Simulation summary

[SevenNet-l3i5+D3(BJ) (machine-learned potential)] ZnSnO2 [Cm]: formation energy = -1.26 eV per atom
[PET-OMat-S (machine-learned potential)] SiGe [C2/m]: formation energy = 0.02 eV per atom
[rev-vdW-DF2] PtNiO4 [P2/m]: formation energy = -0.71 eV per atom
[DFT (PBEsol)] In2BrI [C2/m]: formation energy = -0.66 eV per atom
[DFT (LDA)] SnVSe4 [C2/m] (remark: doubtful: it includes the strain energy of another functional's geometry): formation energy = -0.44 eV per atom
[SevenNet-0+D3(BJ) (machine-learned potential)] seifertite (SiO2) [Pbcn]: formation energy = -2.71 eV per atom; vs expt.: SiO2 (P3121): formation enthalpy = -910.9 kJ/mol, or -3.147 eV/atom (298 K, Kubaschewski thermochemical tables)
[PET-MAD-S 1.6 (machine-learned potential)] Ge3Si5 [Cm]: formation energy = 0.12 eV per atom
[DFT (r2SCAN)] sulvanite-type TaCu3Te4 (remark: doubtful: it includes the strain energy of another functional's geometry): formation energy = -0.34 eV per atom